Calculated properties

| Formula | Space group | Case | Functional | Remark | Maximum zone-center phonon frequency (no LO-TO splitting) [cm^-1] | measured |
|---|---|---|---|---|---|---|
| InCuAg2 | I4/mmm | on the lattice of Pd2CuIn | DFT (r2SCAN) | without LO-TO splitting | 214 | - |
| monoclinic Ga2O3 | - | +1.5% biaxial strain in the (010) plane | DFT (r2SCAN) | without LO-TO splitting | 735 | unstrained Ga2O3 (monoclinic beta, C2/m): highest zone-centre phonon 766.7 cm⁻¹ (single crystal, 300 K, Raman scattering) |
| Na4HCl2Br | P2/m | - | DFT (PBEsol) | without LO-TO splitting | 508 | - |
| Sn2As2Te5 | Cm | on the lattice of Sn2Sb2Te5 | DFT (r2SCAN) | without LO-TO splitting | 179 | - |
| Y2CN2O2 | P-3m1 | on the lattice of Lu2CN2O2 | DFT (r2SCAN) | without LO-TO splitting | 2191 | - |
| HgCd3Se2Te2 | P3m1 | - | Stillinger-Weber (force field) | without LO-TO splitting | 246 | - |
| CaMnRhP2 | I-4m2 | +1% uniaxial strain along [100], other dimensions held | hybrid DFT (HSE06) | without LO-TO splitting | 401 | - |
| AlGaInYSb4 | Pm | - | DFT (r2SCAN) | without LO-TO splitting | 303 | - |
| SnMg2O4 | Cmc21 | at 5 GPa | r2SCAN+D3(BJ) | without LO-TO splitting | 736 | - |
| WLiRbO4 | I-4 | -3.6% uniaxial strain along [001], other dimensions held | DFT (r2SCAN) | without LO-TO splitting | 963 | - |
| In3GaO6 | Cmc21 | at 12 GPa | DFT (PBEsol) | without LO-TO splitting | 709 | - |
| In2PtLi | Fm-3m | - | DFT (PBEsol) | without LO-TO splitting | 305 | - |
| ScHAt2 | P63/mmc | on the lattice of YHAt2 | rVV10 | without LO-TO splitting | 823 | - |
| LaSeO3H | P21/m | on the lattice of LaSeO3F | SevenNet-l3i5+D3(BJ) (machine-learned potential) | without LO-TO splitting | 1073 | - |
| Ba2LiSbO | P4/mmm | - | DFT (PBEsol) | without LO-TO splitting | 253 | - |
| CdMgSTe | P3m1 | +1% uniaxial strain along [0001] | DFT (PBEsol) | without LO-TO splitting | 339 | - |
| ZnAgBa4 | P4/mmm | - | hybrid DFT (HSE06) | without LO-TO splitting | 98 | - |
| Cu3AsS4 | I-42m | +3% uniaxial strain along [100] | DFT (r2SCAN) | without LO-TO splitting | 325 | - |
| hcp Au | - | - | HSE12s | without LO-TO splitting | 142 | - |
| NbAs2 | C2/m | +1% biaxial strain in the (001) plane | PET-OMat-S+D3(BJ) (machine-learned potential) | without LO-TO splitting | 272 | unstrained NbAs2 (monoclinic, C2/m): highest zone-centre phonon 300 cm⁻¹ (single crystal, 10 K, polarized Raman scattering) |
| Ga3InP3Sb | P3m1 | -0.8% biaxial strain in the (11-20) plane | PET-OMat-S (machine-learned potential) | without LO-TO splitting | 354 | - |
| cubic MnZrF6 | Fm-3m | - | DFT (PBEsol) | without LO-TO splitting | 628 | - |
| Pb3CdS3Se | R3m | - | DFT (r2SCAN) | without LO-TO splitting | 242 | - |
| Ru3ZrC | Pm-3m | - | hybrid DFT (HSE06) | without LO-TO splitting | 530 | - |
| Ba2ScAsO6 | Fm-3m | - | SOGGA | without LO-TO splitting | 726 | - |
| hcp Co | - | +2% uniaxial strain along [1-100] | EAM (force field) | without LO-TO splitting | 361 | - |
| Nb3AsP2 | P-6m2 | - | hybrid DFT (HSE06) | without LO-TO splitting | 396 | - |
| CsHI2 | C2/c | - | r2SCAN+rVV10 | without LO-TO splitting | 828 | - |
| δ-AuSn | P63/mmc | -2.4% biaxial strain in the (0001) plane | DFT (PBEsol) | without LO-TO splitting | 150 | - |
| NaLi2Zr3Rh3Sn3 | Imm2 | at 9 GPa | PET-MAD-S 1.6+D3(BJ) (machine-learned potential) | without LO-TO splitting | 404 | - |
| Al4PdSi | P4/mmm | - | hybrid DFT (HSE06) | doubtful; without LO-TO splitting | 350 | - |
| TaSi4C5 | P3m1 | - | MACE-MPA-0 (machine-learned potential) | without LO-TO splitting | 827 | - |